| compound | space group | case | theory | result | experiment |
|---|---|---|---|---|---|
| B19 WIr | - | +0.75% isotropic strain within the (001) plane | DFT-LDA | N(E) within ~0.2 eV of EF 0.609 states/eV per atom; mean Fermi velocity ⟨vF⟩ 5.914 10⁵ m/s | - |
| In | I4/mmm | - | PBE+D4 | N(E) within ~0.2 eV of EF 0.454 states/eV per atom; mean Fermi velocity ⟨vF⟩ 14.89 10⁵ m/s; direction-averaged ωp 10.54 eV; unscreened plasma energy in the basal plane 10.71 eV; intraband plasma frequency ωp (E ∥ c) 10.19 eV; mean ρ0 × λ over crystal directions 7.103 10⁻¹⁶ Ω m² | plasma energy = 10.9 eV (unrestricted Drude plus two-Lorentz fit) |
| trigonal PdPtSn2 | P-3m1, #164 | - | DFT (PBEsol) | N(E) within ~0.2 eV of EF 0.405 states/eV per atom; mean Fermi velocity ⟨vF⟩ 8.981 10⁵ m/s; Voigt–Reuss–Hill shear modulus 39.78 GPa; Young's modulus E in the Hill approximation 108.5 GPa; C11 164.2 GPa; C12 125.6 GPa | - |
| cubic SrPt2 | Fd-3m, #227 | - | DFT (PBE) | N(E) within ~0.2 eV of EF 0.673 states/eV per atom | - |